[DFT-PBEsol] Al2GaInN4 (space group Pm): static ε_r = 10
[DFT-PBE] GaAlNP (space group R3m), (11-20) surface, 5.3 Å film: mean nearest-neighbour (NN) spacing = 1.989 Å, slab thickness between the outermost nuclei = 4.344 Å, smallest interatomic separation = 1.811 Å
[DFT-PBEsol] KNaVF6 (space group F-43m), Fe substituting for V, 1 in 4 (remark: doubtful): substitutional energy = 3.9 eV
[DFT (LDA)] Pb3Ta3Se4S2 (space group P321): formation energy referenced to the P-6m2 phases of TaPbSe2 and TaPbS2 = 0.197 meV per atom
[DFT-PBE] Sn2Ge5Si (space group P3m1), Sb substituting for Sn (next to 3 Ge and 1 Si), 1 in 8 (remark: doubtful: it includes the strain energy of another functional's geometry): substitutional energy = 0.4 eV
[DFT-PBE] Mg2ZnSi3N6 (space group Cm), (010) surface, 9.2 Å film: calculated lowest direct bandgap = 1.392 eV
[DFT-PBEsol] Mo2WSi6(001) surface (space group C222), 13.2 Å film: specific surface energy = 2.2 J m-2
[DFT-PBE] rhombohedral perovskite GaLaO3(11-20) surface, 5.6 Å film: calculated lowest direct bandgap = 2.905 eV; vs experimental value: bulk GaLaO3 (Pnma): band gap 4.4 eV